LDA predicts that TiNi2Si2 in Fmmm has an average volume per atom of 12.2 Å³/atom.
r2SCAN predicts that BaErB2O6 in R-3 has an average volume per atom of 13.7 Å³/atom.
LDA gives Sb2SeSTe in No. 9 (remark: doubtful: it relaxed to a cell whose proportions differ from the given one's by over 8%) an average volume per atom of 28.0 Å³/atom.
PBEsol gives Ca<sub>5</sub>Bi<sub>2</sub>O<sub>2</sub> in P4/mmm, No. 123 an average volume per atom of 23.5 Å³/atom.
PBEsol predicts that SnGe<sub>3</sub>S<sub>8</sub> in P1, No. 1 has an average volume per atom of 25.0 Å³/atom.
PBEsol+D3(BJ) gives Cd<sub>3</sub>Hg<sub>2</sub>Te<sub>5</sub> in R3m, No. 160 an average volume per atom of 33.1 Å³/atom.
MACE-MPA-0 (machine-learned potential) predicts that Ca<sub>3</sub>MnCuO<sub>5</sub> in Imm2, No. 44 has an average volume per atom of 13.0 Å³/atom.
MACE-MPA-0 (machine-learned potential) predicts that Hf<sub>3</sub>ZrSn<sub>2</sub>C<sub>2</sub> in P3m1, No. 156 has an average volume per atom of 17.6 Å³/atom.
In the lab, unstrained BAs (F-43m) shows a volume of 13.63 Å³/atom (diffraction). GFN1-xTB (tight binding) gives cubic BAs in F-43m (-1.5% uniaxial strain along [001]) an average volume per atom of 13.0 Å³/atom.
PBEsol predicts that HgAl<sub>2</sub>Se<sub>2</sub> in C2/m, No. 12 has an average volume per atom of 26.7 Å³/atom.
HSE06 gives PdNi<sub>2</sub>Sn<sub>4</sub> in R-3m, No. 166 (at a pressure of 12 GPa) an average volume per atom of 17.4 Å³/atom.
B3PW91 predicts that Hg<sub>3</sub>BiClI<sub>2</sub> in Pm, No. 6 has an average volume per atom of 41.1 Å³/atom.